Simulation summary

[vdW-DF3-opt2] monoclinic AlKSe2 (space group C2, no. 5): mean atomic volume = 32.9 Å3/atom
[DFT (LDA)] cubic Mo3Ta5 (space group Im-3m, no. 229): mean atomic volume = 16.3 Å3/atom
[DFT (PBEsol)] tetragonal WHf5 (space group P4/mmm, no. 123): mean atomic volume = 20.4 Å3/atom
[DFT (PBEsol)] rhombohedral Pd3Zr2Si (space group R-3m, no. 166): mean atomic volume = 16.2 Å3/atom
[hybrid DFT (HSE06)] Ga2Al2N3P (space group Cmm2), +1% biaxial strain in the (001) plane: mean atomic volume = 13.1 Å3/atom
[PET-OMat-S (machine-learned potential)] hexagonal InPt5 (space group P-62m, no. 189): mean atomic volume = 16.4 Å3/atom
[HSEsol+SOC] trigonal Lu3N2 (space group P-3m1, no. 164): mean atomic volume = 16.2 Å3/atom
[SCAN+rVV10] orthorhombic TeSe3O8 (space group Ama2, no. 40), -3% strain applied along the [010] axis: mean atomic volume = 14.5 Å3/atom
[TM] orthorhombic PtTi2Si2 (space group Immm, no. 71): mean atomic volume = 14.8 Å3/atom
[MACE-MPA-0 (machine-learned potential)] tetragonal Zn4BeSTe4 (space group I-4, no. 82): mean atomic volume = 26.3 Å3/atom
[hybrid DFT (HSE06)] rhombohedral AlGaB3N5 (space group R3m, no. 160), under 5 GPa: mean atomic volume = 7.6 Å3/atom
[DFT (LDA)] cubic IrNbTa2 (space group Fm-3m, no. 225): mean atomic volume = 16.2 Å3/atom
[DFT (PBEsol)] orthorhombic SiS2 (space group Pna2_1, no. 33): mean atomic volume = 21.5 Å3/atom [measured: SiS2 (I-42d): volume 21.34 Å³/atom (diffraction)]
[DFT (LDA)] orthorhombic GeS, +0.8% strain applied along the [001] axis (remark: doubtful: it relaxed to a cell whose proportions differ from the given one's by over 8%): mean atomic volume = 19.2 Å3/atom [measured: unstrained GeS (Pnma): volume 20.54 Å³/atom (diffraction)]
[r2SCAN+SOC] trigonal Y3AsTe2 (space group P-3m1, no. 164), under biaxial strain of -0.75% in the (0001) plane: mean atomic volume = 27.5 Å3/atom
[HSE06+D3] monoclinic CaSrI4 (space group P2/m, no. 10): mean atomic volume = 44.7 Å3/atom
[DFT (PBEsol)] hexagonal MoMgN2 (space group P6_3/mmc, no. 194), under biaxial strain of +2% in the (0001) plane: mean atomic volume = 9.9 Å3/atom [measured: unstrained MoMgN2 (P63/mmc): volume 9.68 Å³/atom (298 K, diffraction)]
[DFT (PBEsol)] tetragonal CdBeRb2As2 (space group P-4m2, no. 115): mean atomic volume = 26.1 Å3/atom
[vdW-DF2] orthorhombic ZnSiP2 (space group Pna2_1, no. 33): mean atomic volume = 20.6 Å3/atom
[DFT (r2SCAN)] NbRh3 (space group Pm-3m), -3% biaxial strain in the (110) plane: mean atomic volume = 13.9 Å3/atom [measured: unstrained NbRh3 (Pm-3m): volume 14.43 Å³/atom (diffraction)]
[hybrid DFT (HSE06)] cubic InV3 (space group Pm-3n, no. 223): mean atomic volume = 14.9 Å3/atom
[PET-MAD-S 1.6 (machine-learned potential)] monoclinic Ge6S3Se2Te (space group C2/m, no. 12): mean atomic volume = 22.9 Å3/atom
[rev-vdW-DF2] monoclinic Ge2C3 (space group C2/m, no. 12): mean atomic volume = 11.2 Å3/atom
[optPBE-vdW] scheelite-type WBaO4: mean atomic volume = 17.3 Å3/atom
[r2SCAN+D3(BJ)] orthorhombic PdFrSe2 (space group Cmcm, no. 63) (remark: doubtful: it relaxed to a cell whose proportions differ from the given one's by over 8%): mean atomic volume = 39.3 Å3/atom
[MACE-MPA-0 (machine-learned potential)] trigonal BAl3N2P2 (space group P3m1, no. 156): mean atomic volume = 14.5 Å3/atom
[hybrid DFT (HSE06)] tetragonal HgCd3Ti4 (space group I4/mmm, no. 139): mean atomic volume = 18.7 Å3/atom
[DFT (PBEsol)] tetragonal Zn4TiSc3 (space group P4/mmm, no. 123): mean atomic volume = 17.2 Å3/atom
[SevenNet-l3i5 (machine-learned potential)] cubic SnGaNi (space group F-43m, no. 216): mean atomic volume = 17.9 Å3/atom
[DFT (r2SCAN)] tetragonal PtLaGe2Si (space group I4mm, no. 107): mean atomic volume = 19.6 Å3/atom
[rigid-ion Morse (force field)] Sr4Ti3O10 (space group I4/mmm), -0.5% biaxial strain in the (001) plane: mean atomic volume = 12.8 Å3/atom
[revTPSS] cubic Ca4PoTe3 (space group Pm-3m, no. 221): mean atomic volume = 33.0 Å3/atom